First-principles data

| Crystal | Symmetry | System | Functional | Remark | Result | observed |
|---|---|---|---|---|---|---|
| ordered PbSe₀.₅Te₀.₅ | R3̄m | Vac_Pb (q = 0) center, 28-site supercell | PBEsol | - | calculated largest gap near E_F 0.699 eV; calculated energy separation between the highest filled and lowest empty states 0.000 eV | undoped PbSe0.5Te0.5 (alloy, Fm-3m): band gap 0.3 eV (300 K, optical gap) |
| ordered Hf₀.₅Zr₀.₂₅Ti₀.₂₅O₂ | Pm | Vac_O (q = 0) center (next to 3 Hf and 1 Zr), supercell size: 24 atoms, reference: pure elements | MACE-MPA-0 (machine-learned potential) | - | defect formation enthalpy ΔH_f 5.93 eV | - |
| BBaF₂InO₃ | P6̄2c | Be_B center, site fraction 1/6 | PBEsol | - | cell spin magnetic moment 0.999 μB; largest atomic spin magnetic moment 0.100 μB | - |
| ordered In₀.₅Ga₀.₅Sb | Pmn2₁ | (100) surface plane, 6.6-Å-thick slab | HSE06 | - | E_vac − E_CBM 4.20 eV | - |
| Al3P2As | P3m1 | - | PBEsol | - | cell length a 3.919 Å; c-axis length 9.591 Å | - |
| ordered W₀.₅Mo₀.₅S₁.₅Se₀.₅ | Pm | P_Se center (next to 2 Mo and 1 W), site fraction 1/4 | PBE+D3(BJ) | - | cell length a 5.515 Å; b-axis length 3.183 Å; c-axis length 12.10 Å; mean distance between the dopant and its 3 nearest neighbours 2.407 Å; relative change in volume per atom -1.649 % | - |
| HfO₅W | Pm | N_O center (site 4 of 5), 10% N doping | r2SCAN | - | cell length a 3.957 Å; b-axis length 3.818 Å; c-axis length 6.583 Å; mean distance between the dopant and its 3 nearest neighbours 2.083 Å; relative change in volume per atom 3.185 % | - |
| ordered Zr₀.₅Ti₀.₅Te₂ | P2/m | two-dimensional (2D) nanosheet, 1-layer slab | PBE+D3(BJ) | - | formation energy per atom -0.62 eV atom⁻¹ | - |
| NaSi | C2/c | Ge substituting for Si (site 1 of 2), 1 in 16 | PBEsol | doubtful | substitution energy E_sub -0.22 eV | - |
| CaAgP | P-62m | - | PBE | - | calculated energy separation between the highest filled and lowest empty states 0.075 eV | - |
| GeSiO4 | P21 | (100) surface, 4.3 Å film | PBEsol | - | calculated E_g (direct) 4.355 eV | - |
| Li3AlGa2S6 | C2 | - | PBE+D3(BJ) | - | density 2.825 g/cm³; average nearest-neighbor distance 2.326 Å; cell length a 11.23 Å; b-axis length 5.511 Å; c-axis length 7.378 Å; β angle of the conventional unit cell 102.3 deg | - |